Q: What does PBE give for Ba$_2$ZrTiO$_6$ in Amm2 (+1% [100] uniaxial strain, lateral dimensions fixed)?
A: The electron effective mass m* is 0.76 mₑ.

Task: estimate the LDA result for IrCu2 in I4/mmm.
Answer: atomic volume 12 Å^3/atom

Task: estimate the PBEsol result for ZnS2 in Pa-3.
Answer: G$_H$ 44.04 GPa, VRH Young's modulus 113.2 GPa, elastic stiffness constant C$_{11}$ 133.9 GPa, elastic stiffness constant C$_{12}$ 64.44 GPa and elastic stiffness constant C$_{44}$ 51.60 GPa

Q: What does PBEsol give for Pt3Al in Pm-3m (-0.8% biaxial strain in the (001) plane)?
A: The atomic volume is 14 Å^3/atom.

Q: What does PET-OMat-S (machine-learned potential) give for Ti$_3$SnO$_8$ in C2/m (under biaxial strain of +1.2% in the (001) plane)?
A: The atomic volume is 11 Å^3/atom.

Task: estimate the PBE+D3(BJ) result for TaTiS$_2$Se$_2$ in C2/m.
Answer: ΔH$_f$ -1.1 eV per atom

Q: What does r²SCAN+rVV10 give for Ru$_2$CoPtAl$_4$ in Cmmm?
A: The D(E) averaged from about 0.2 eV below to about 0.2 eV above E$_F$ is 0.349 states/eV per atom, the spin polarization around the Fermi energy is 2.20 % and the maximum atom-resolved spin moment is 0.866 μB.

Task: estimate the r2SCAN result for CdZnSe2 in P3m1 (on the lattice of CdZnS2).
Answer: calculated E$_g$ 1.5 eV
Experimentally, unstrained CdZnSe2 (alloy, F-43m) has a band gap of 2.1 eV (experimental value quoted from Adachi's 2009 compilation).

Q: What does PBEsol give for Au$_4$Pb$_2$P$_3$Sb in Cm (uniaxial strain ε = -1% along [100])?
A: The D(E) averaged from about 0.2 eV below to about 0.2 eV above E$_F$ is 0.353 states/eV per atom, the elastic strain energy is 0.949 meV atom⁻¹ and the uniaxial normal stress (compression negative) is -1.227 GPa.

Q: What does r²SCAN+rVV10 give for Ti$_2$Sn$_2$S$_7$Se in P3m1 (remark: doubtful: it includes the strain energy of another functional's geometry)?
A: The ΔH$_f$ is -1.0 eV per atom.

Q: What does r2SCAN give for LaBiV$_2$O$_8$ in I-4m2?
A: The maximum atom-resolved spin moment is 0.000 μB.

Task: estimate the PBE0@PBE result for BaSrZr$_2$O$_6$ in P4/mmm (under biaxial strain of -4.5% in the (001) plane).
Answer: calculated E$_g$ 5.8 eV

Task: estimate the PBE result for Pb$_2$LaBiO$_6$ in P4/mmm.
Answer: D(E) averaged from about 0.2 eV below to about 0.2 eV above E$_F$ 0.247 states/eV per atom

Task: estimate the PBE+SOC result for In$_2$PAs in R-3m.
Answer: D(E) averaged from about 0.2 eV below to about 0.2 eV above E$_F$ 0.528 states/eV per atom and average v$_F$ 6.853 10⁵ m/s

Task: estimate the PBEsol result for SnGeO$_4$ in C2/m.
Answer: average nearest-neighbor distance at the 4-coordinate Ge site 1.746 angstrom

Task: estimate the rev-vdW-DF2 result for MnNiP$_2$S$_6$ in C2 (under biaxial strain of -3.6% in the (001) plane).
Answer: maximum first-shell bond length around sulfur 2.027 angstrom and out-of-plane strain normal to (001) 1.596 %

Q: What does PBEsol give for a sheet of WMoS4 (+3% uniaxial strain in its plane, at right angles to a shortest lattice vector, other dimensions held)?
A: The E$_{vac}$ − E$_{CBM}$ is 4.2 eV.

Task: estimate the PBEsol result for CoAgCu in Imm2 (under an applied pressure of 1.5 GPa).
Answer: length of lattice vector a 2.619 angstrom, b-axis length 3.576 angstrom, lattice constant c 8.194 angstrom, density 9.967 g/cm^3, average nearest-neighbor distance 2.551 angstrom and minimum first-shell distance around Ag 2.619 angstrom

Q: What does PBEsol give for T′-La$_2$CuO$_4$ in I4/mmm (uniaxial strain ε = +1.2% along [110])?
A: The length of lattice vector a is 3.982 angstrom, the lattice constant c is 12.47 angstrom, the density is 6.810 g/cm^3, the average nearest-neighbor distance is 2.202 angstrom, the minimum first-shell distance around La is 2.360 angstrom and the maximum first-shell bond length around lanthanum is 2.360 angstrom.
As measured, unstrained La2CuO4 (Cmce) has a density of 7.03 g/cm³ (single crystal, annealed in N2). As measured, unstrained La2CuO4 (tetragonal, I4/mmm) has a = 3.81, c = 13.18 Å.

Task: estimate the PBE result for CsLuMn$_2$O$_6$ in P-6m2 (under an applied pressure of 6 GPa).
Answer: total magnetic moment per atom 0.6 Bohr magnetons per atom

Task: estimate the MACE-MPA-0 (machine-learned potential) result for InAlO$_3$ in P6$_3$/mmc (under biaxial strain of +1% in the (0001) plane).
Answer: elastic strain energy 2.100 meV atom⁻¹ and average of the two in-plane principal stresses (tension taken as positive) 2.935 GPa

Q: What does GFN1-xTB (tight binding) give for Ge$_9$Si in I-4m2 (remark: without LO-TO splitting)?
A: The highest-frequency Γ mode without LO–TO splitting is 309 cm^-1.

Task: estimate the LDA result for 6R-CaGe2 in R-3m.
Answer: bulk modulus B 58 GPa

Q: What does PET-OMat-S (machine-learned potential) give for pre-perovskite PbTiO3 in I4/m (-3% biaxial strain in the (001) plane)?
A: The elastic strain energy is 7.036 meV atom⁻¹ and the average of the two in-plane principal stresses (tension taken as positive) is -2.546 GPa.

Q: What does PET-OMat-S (machine-learned potential) give for MgSb$_2$ in I4/mmm (remark: doubtful: it relaxed to a cell whose proportions differ from the given one's by over 8%)?
A: The total-energy difference E − E_P21/m is 71.95 meV atom⁻¹.

Q: What does PBEsol give for CeF6Tl3 in #225?
A: The length of lattice vector a is 9.659 angstrom, the density is 6.391 g/cm^3, the average nearest-neighbor distance is 2.502 angstrom, the minimum first-shell distance around Ce is 2.224 angstrom and the maximum first-shell bond length around cerium is 2.224 angstrom.

Task: estimate the EAM (force field) result for CoAg2Al5 in P-3m1 (remark: doubtful: it relaxed to a cell whose proportions differ from the given one's by over 8%; without LO-TO splitting).
Answer: highest-frequency Γ mode without LO–TO splitting 285 cm^-1

Q: What does PBE give for Nb$_6$PtAu in Pm-3 (under biaxial strain of -1.6% in the (001) plane)?
A: The atomic volume is 17 Å^3/atom.

Task: estimate the PBE+U result for CdMnTi$_2$O$_6$ in Pmc2$_1$.
Answer: ΔH$_f$ -2.8 eV per atom

Task: estimate the SevenNet-0 (machine-learned potential) result for HfNiGeSi in Pmn21 (-2.4% biaxial strain in the (010) plane) (remark: doubtful: it relaxed to a cell whose proportions differ from the given one's by over 8%).
Answer: atomic volume 16 Å^3/atom

Q: What does PBEsol give for Pb$_2$HfTiO$_6$ in P4mm?
A: The atomic volume is 13 Å^3/atom.

Task: estimate the rev-vdW-DF2 result for Ge$_2$SbGaTe$_5$ in P3m1 (under biaxial strain of +1% in the (0001) plane).
Answer: length of lattice vector a 4.237 angstrom, lattice constant c 16.57 angstrom, density 6.282 g/cm^3, average nearest-neighbor distance 2.938 angstrom, minimum first-shell distance around Sb 3.010 angstrom and maximum first-shell bond length around antimony 3.196 angstrom